## S (Cmcm), at 8 GPa
r²SCAN+D3(BJ) results
volume: 19 Å³ per atom
observed: S (Fddd) at ambient pressure: volume = 26.15 Å³/atom (293 K, diffraction)

## CScSnZr (P-3m1, No. 164)
HSE06 results
remark: without LO-TO splitting
top optical phonon: 570 cm⁻¹

## delafossite CuLaO2 (R-3m, No. 166), -2.4% (0001) biaxial strain
SCAN+rVV10 results
volume: 17 Å³ per atom
observed: unstrained CuLaO2 (R-3m): volume = 18.10 Å³/atom (diffraction)

## As3BIn6P4 (R3m, No. 160)
HSE06 results
energy of formation: -0.2 eV per atom

## HfMnRhRu (F-43m, No. 216)
OFR2 results
density of states within about 0.2 eV of the Fermi level: 0.680 states/eV per atom
mean Fermi velocity: 2.559 10⁵ m/s
spin polarisation near the Fermi level: 71.64 %
largest spin moment on one atom: 3.691 μB

## As3HfY2 (P-3m1, No. 164)
PBEsol results
bulk modulus: 99 GPa

## CoFe3Ni2 (C2/m, No. 12)
SevenNet-0 (machine-learned potential) results
shear modulus (Hill average): 48.70 GPa
Young's modulus (Hill average): 130.7 GPa
highest zone-centre vibration of the computed cell: 267.1 cm⁻¹
Poisson's ratio (Hill average): 0.341
longitudinal speed of sound in a polycrystal: 4.904 km/s
transverse speed of sound in a polycrystal: 2.407 km/s

## BaPH (R3m)
PBEsol results
energy of formation: -0.8 eV per atom

## FeMn5 (P-62m, No. 189)
optB88-vdW results
calculated band gap: 0.0 eV

## Ba3Lu2O6 (I4/mmm, No. 139)
AM05 results
calculated band gap: 2.5 eV

## Ga2In2SSe3 (R3m, No. 160)
r²SCAN+D3(BJ) results
lattice constant a: 3.836 Å
lattice constant c: 49.19 Å
density: 5.070 g/cm³
mean distance to the nearest neighbour: 2.525 Å

## Ca4Ge3SiZn4 (Imm2, No. 44)
PBEsol results
longitudinal speed of sound in a polycrystal: 5.075 km/s
transverse speed of sound in a polycrystal: 3.138 km/s
elastic Debye temperature: 374.6 K